Calculated properties

formula; symmetry; system; method; remark; result; observed
SnPt3S4Se4; Cm; neutral S antisite on the Pt site (next to 3 S and 3 Se), 36-atom host supercell; HSEsol; -; "calculated widest gap in the density of states around EF 0.712 eV; calculated energy of the lowest unoccupied state relative to the highest occupied state 0.712 eV"; -
inverse perovskite Sr3GeO; Pnma; Sb substituting for Ge, Sb doping level: 12.5%; HSE; -; "calculated widest gap in the density of states around EF 0.607 eV; calculated energy of the lowest unoccupied state relative to the highest occupied state 0.000 eV"; -
Li3SbS4; I-42m; -; GW (G0W0 from r2SCAN); -; "calculated widest gap in the density of states around EF 4.129 eV; calculated energy of the lowest unoccupied state relative to the highest occupied state 4.129 eV"; -
BaV3O8; P21/m; Sr substituting for Ba, 1/4 substitution; HSE; doubtful; calculated widest gap in the density of states around EF 2.783 eV; -
KPbIrH6; P3m1; neutral K vacancy, 72-atom host supercell; B1WC; -; "calculated widest gap in the density of states around EF 0.939 eV; calculated energy of the lowest unoccupied state relative to the highest occupied state 0.910 eV; total magnetization of the cell 1 μB; largest on-site spin moment 0.141 μB"; -
Nb2O5; C2/m; Ca substituting for Nb, 1/8 substitution; HSE; -; "calculated widest gap in the density of states around EF 2.923 eV; calculated energy of the lowest unoccupied state relative to the highest occupied state 2.923 eV; total magnetization of the cell 1 μB; largest on-site spin moment 0.562 μB"; Nb2O5 (phase not stated): band gap 3.4 eV (n-type)
alpha-Y2Si2O7; P-1; neutral O vacancy (site 2 of 14), 44-atom cell; r²SCAN; -; "calculated widest gap in the density of states around EF 3.316 eV; calculated energy of the lowest unoccupied state relative to the highest occupied state 3.316 eV"; -
Cs3MnI5; I4/mcm; -; GGA-PBEsol; -; "calculated widest gap in the density of states around EF 2.138 eV; calculated energy of the lowest unoccupied state relative to the highest occupied state 2.138 eV"; -
Ba3CaGe2O8; P-3m1; H substituting for O (2-fold site), 1 in 16; DD-r2SCANH; -; "calculated widest gap in the density of states around EF 3.900 eV; calculated energy of the lowest unoccupied state relative to the highest occupied state 2.907 eV; total magnetization of the cell 1 μB; largest on-site spin moment 0.250 μB"; -
α-PbO2-type SnO2; Pbcn; Re substituting for Sn, 1/8 substitution; r²SCAN; -; "calculated widest gap in the density of states around EF 1.671 eV; calculated energy of the lowest unoccupied state relative to the highest occupied state 0.081 eV"; SnO2 (Pbcn): band gap 3.74 eV (film, optical transmission)
CaMgSc4O8; R3m; -; MS1; -; "calculated widest gap in the density of states around EF 4.491 eV; calculated energy of the lowest unoccupied state relative to the highest occupied state 4.491 eV"; -
ScInGaN3; C2; neutral Sc vacancy (site 2 of 2), 48-atom host supercell; GGA-PBEsol; -; "calculated widest gap in the density of states around EF 2.019 eV; calculated energy of the lowest unoccupied state relative to the highest occupied state 0.000 eV"; -
Cd8Se7Te; Pm; neutral Se antisite on the Cd site (site 5 of 6), 32-atom host supercell; HISS; -; "calculated widest gap in the density of states around EF 1.910 eV; calculated energy of the lowest unoccupied state relative to the highest occupied state 1.910 eV"; -
RbKLi2Se2; P4mm; neutral K vacancy, 48-atom host supercell; GGA-PBEsol; -; "calculated widest gap in the density of states around EF 2.515 eV; calculated energy of the lowest unoccupied state relative to the highest occupied state 0.000 eV"; -
MgO; Fm-3m; vanadium substituting for Mg, 1/27 substitution; PBE0-1/3; -; "calculated widest gap in the density of states around EF 5.110 eV; calculated energy of the lowest unoccupied state relative to the highest occupied state 5.110 eV; total magnetization of the cell 3 μB; largest on-site spin moment 2.398 μB"; undoped MgO (magnesia, Fm-3m): band gap 7.8 eV
inverse spinel CuGa2O4; Imma; -; LDA+U; -; "calculated widest gap in the density of states around EF 1.865 eV; calculated energy of the lowest unoccupied state relative to the highest occupied state 1.865 eV"; CuGa2O4 (amorphous): optical gap 3.59 eV (film, as-deposited by RF sputtering, not crystallized, Tauc plot)